First-principles data

Compound, Symmetry, System, Method, Remark, Result, experiment
Al1 Be1 In1 Se2 Te2, C2, -, PBEsol, -, atomic volume 26.8 Å³/atom, -
I6 Lu1 Sb1, C2, -, optB88-vdW, -, formation energy from the elements -1.27 eV atom⁻¹, -
Y2Rh4GaB3C2, Amm2, -, PET-MAD-S 1.6 (machine-learned potential), -, formation energy from the elements -0.55 eV atom⁻¹, -
YSi2, P6/mmm, +1.2% uniaxial strain along [1-100], r2SCAN+rVV10, -, "electronic density of states near the Fermi level (within about 0.2 eV) 0.534 states/eV per atom; mean magnitude of the group velocity on the Fermi surface 7.329 10⁵ m/s; σ (uniaxial, tension positive) -2.378 GPa", -
Ir1 Rh2 V3, C2/m, -, HSE06, without LO-TO splitting, highest-frequency Γ mode without LO–TO splitting 261 1/cm, -
Al1 N1, Fm-3m, +1.2% shear strain between [110] and [001], r2SCAN, -, elastic strain energy 1.254 meV per atom; shear stress τ 4.068 GPa, -
CsRbAg2Te2, P-3m1, -, PBEsol, -, C13 11.02 GPa; C33 29.33 GPa; C44 11.87 GPa; Poisson's ratio (Voigt–Reuss–Hill average) 0.261; polycrystalline longitudinal elastic wave velocity vl 2.936 km/s; polycrystalline shear wave velocity 1.671 km/s, -
O6 Pt2 Ti1, P-31m, -, r2SCAN, -, "min. optical phonon freq. at Γ (imag. as negative) 154.5 1/cm; κl,avg (300 K) 30.20 W/mK; κph(300 K) perpendicular to the c axis 34.75 W/mK; c-axis lattice thermal conductivity at 300 K 21.08 W/mK; Tr(κL)/3 at 300 K with zero isotopic mass variance 30.60 W/mK", -
Al3ScO6, R-3, -, PBEsol, -, effective mass of electrons 0.41 mₑ, -
MgZrPbO5, P-1, -, PBEsol, -, bulk modulus B 138 GPa, -
Br2 H3 I1 Te3 Th3, Cm, -, SevenNet-0+D3(BJ) (machine-learned potential), -, min. optical phonon freq. at Γ (imag. as negative) 39.48 1/cm, -
Pt1 S4 Se2 Sn2, C2/m, +1% biaxial strain in the (100) plane, PET-OMat-S+D3(BJ) (machine-learned potential), without LO-TO splitting, highest-frequency Γ mode without LO–TO splitting 324 1/cm, -
SrPtAs, P63/mmc, -, r2SCAN, -, a-axis lattice constant 4.261 Å; unit-cell parameter c 9.048 Å; mass density 8.348 g/cc; mean NN distance 2.754 Å, "a = 4.245, c = 8.951 Å (single crystal, 298 K, single-crystal X-ray diffraction)"
Na2LiS3, Cm, -, r2SCAN, without LO-TO splitting, highest-frequency Γ mode without LO–TO splitting 464 1/cm, -
Ge2 La1 Rh1 Zn1, I-4m2, -, HSE06, -, electronic density of states near the Fermi level (within about 0.2 eV) 0.376 states/eV per atom, -
Ag2 Cu1 W1, P4/mmm, -, EAM (force field), -, Voigt–Reuss–Hill shear modulus 38.60 GPa; polycrystalline Young's modulus (Hill) 106.5 GPa; C11 241.3 GPa; C12 83.09 GPa; C13 120.6 GPa; C33 188.4 GPa, -
Al3 As2 Ga1 N2, Cm, -, PBEsol, -, electronic density of states near the Fermi level (within about 0.2 eV) 0.044 states/eV per atom, -
Bi1 Li2 Rb1, Pmmn, -, PBEsol, doubtful: the gap is so narrow that the bands may be inverted, effective mass of electrons 0.10 mₑ, -
Mo1 P2 V1, Pmm2, 1 + 1 superlattice, r2SCAN, -, ρ(300 K) 19.5 μΩ·cm, -
Y4MgZn, P4/mmm, -, r2SCAN, without LO-TO splitting, highest-frequency Γ mode without LO–TO splitting 224 1/cm, -
TiAuZn2, F-43m, -, r2SCAN, -, electronic density of states near the Fermi level (within about 0.2 eV) 0.467 states/eV per atom; mean magnitude of the group velocity on the Fermi surface 4.272 10⁵ m/s; isotropically averaged Drude plasma energy 4.380 eV; ⟨ρλ⟩ (orientational average) 13.07 10⁻¹⁶ Ω m², -
Pb1 Se1 Sn2 Te3 Zn1, Amm2, -, r2SCAN, -, "highest Gamma-point phonon wavenumber of the calculated cell 156.1 1/cm; E_mix (ref. Pb3ZnSeTe3 and Sn3ZnSeTe3, both Amm2) -3.956 meV per atom", -
Cs2 F5 Zn1, P4/mmm, -, HSE06, -, computed band gap 0.00 eV, -
Au1 K1 O1, I4/mmm, -, PBEsol, -, atomic volume 21.3 Å³/atom, -